formula	symmetry	functional	result
Mn3InC	Pm-3m	DFT (r2SCAN)	E_form -0.11 eV/atom
SrGd3YSi3O13	P6_3	a calculation of Ce³⁺'s light (r²SCAN+U ΔSCF and a learned potential's force constants)	width per band of the emission doublet of trivalent cerium at 300 K 299 meV